Simulation summary

formula & space group & system & lab value & theory & remark & result \\
\hline
Sr2Rh5Sb4 & No. 69 & Sn on the Sb site (Sn_Sb), 1 of 12 replaced & - & HSE & - & density of states N(E) averaged over approximately E_F ± 0.4 eV 0.405 states/eV per atom \\
Zr4InN & P2/m & neutral Zr vacancy (site 3 of 5), 24-atom cell & - & HSE & doubtful: the average over energy may be far from the value at the Fermi level itself, and can even change the other way & density of states N(E) averaged over approximately E_F ± 0.4 eV 0.522 states/eV per atom \\
Ta4Ir5Zn & P4/mmm & neutral Ir-on-Ta antisite (site 2 of 2), 40-atom cell & - & r²SCAN & - & average outward displacement of the defect's nearest neighbors -0.019 Å; greatest distance moved by any host atom 0.061 Å \\
InGa5N5Sb & No. 156 & neutral vacancy on the Ga sublattice (V_Ga) (site 2 of 5), relative to the pure elements, supercell of 36 atoms & - & r2SCAN+SOC & doubtful: it includes the strain energy of another functional's geometry & E_form 1.14 eV \\
(100)-oriented MgY4In3 surface & No. 139 & slab thickness = 5.2 Å & - & N12 & doubtful: it includes the strain energy of another functional's geometry & E_surf 1.16 J m⁻² \\
MnHfAs2 & No. 164 & neutral vacancy on the Hf sublattice (V_Hf), 32-site supercell & - & r²SCAN & - & density of states N(E) averaged over approximately E_F ± 0.4 eV 0.291 states/eV per atom; spin polarisation in the vicinity of the Fermi level 21.61 %; total spin magnetic moment of the cell 32.37 μ_B; maximum local spin moment 4.162 μ_B \\
KHS & Cmcm & As substituting for S, 1 in 8 & - & PBEsol+D3(BJ) & - & total spin magnetic moment of the cell 1 μ_B; maximum local spin moment 0.356 μ_B \\
rhombohedral LaCuO3 & - & As on the Cu site (As_Cu), with 25% arsenic & - & r²SCAN & - & density of states N(E) averaged over approximately E_F ± 0.4 eV 0.244 states/eV per atom \\
Sc3InN4 & I4/mmm & - & - & GGA-PBEsol & - & average volume per atom 11.5 A^3/atom \\
Bi4STe5 & No. 1 & Sn on the Bi site (Sn_Bi) (site 4 of 4), 1 of 12 replaced & - & r2SCAN-L & doubtful: it includes the strain energy of another functional's geometry & substitutional energy 0.28 eV \\
IrZn8 & No. 139 & - & - & r²SCAN & - & density of states N(E) averaged over approximately E_F ± 0.2 eV 0.275 states/eV per atom \\
In4PAsSb2 & I-42m & neutral P interstitial, 32-atom cell & - & HSE & - & calculated HOMO-LUMO gap 0.000 eV \\
Ta3Nb2Ge & No. 65 & - & - & r²SCAN & - & density of states N(E) averaged over approximately E_F ± 0.4 eV 0.713 states/eV per atom; ΔE_mix vs. Cmmm Nb5Ge and Cmmm Ta5Ge 3.374 meV/atom \\
La6C2BiSb & No. 225 & - & - & MACE-MPA-0 (machine-learned potential) & - & bulk modulus 55 GPa \\
Sn3O4 & No. 14 & W on the Sn site (W_Sn) (6-fold site), 1 of 12 replaced & - & mBEEF & doubtful: the moment doesn't fit the electron count, so bands are partly filled on this k-mesh & total spin magnetic moment of the cell 1.778 μ_B; maximum local spin moment 1.115 μ_B \\
Ba4SnGeP4 & No. 4 & - & - & r²SCAN & - & formation enthalpy -1.02 eV per atom \\
ZrTe3 & - & neutral vacancy on the Te sublattice (V_Te) (next to 4 Zr) in a sheet, 32-site supercell & - & r²SCAN & doubtful & work function φ 4.96 eV \\
BaAg2GeS4 & No. 121 & - & volume = 23.36 Å³/atom (diffraction) & r²SCAN & - & average volume per atom 23.7 A^3/atom \\
NiAg3In6 & No. 156 & neutral vacancy on the In sublattice (V_In) (next to 2 Ag, 6 In and 3 Ni), 30-site supercell & - & r²SCAN & - & density of states N(E) averaged over approximately E_F ± 0.4 eV 0.298 states/eV per atom \\
RhSn2 & - & (101)-cut slab, thickness ~11 Å, Pb replacing the outermost Sn atoms & - & HSE & - & calculated band-gap energy 0.00 eV \\
CaZnGe & No. 194 & - & - & SevenNet-0 (machine-learned potential) & - & formation enthalpy -0.54 eV per atom \\
PuIn & P4/mmm & (110) surface, 11.0 Å film & - & GGA-PBEsol & - & calculated band-gap energy 0.00 eV \\
(100)-oriented Mg2SnSiP4 surface & No. 82 & slab thickness = 14.5 Å & - & N12-SX & - & EA 3.40 eV \\
Ta10Nb & - & (001)-cut slab, film thickness ~7 Å, {510}-oriented with respect to the parent cubic axes, V in place of the outermost Ta & - & GGA-PBEsol & - & work function φ 3.84 eV \\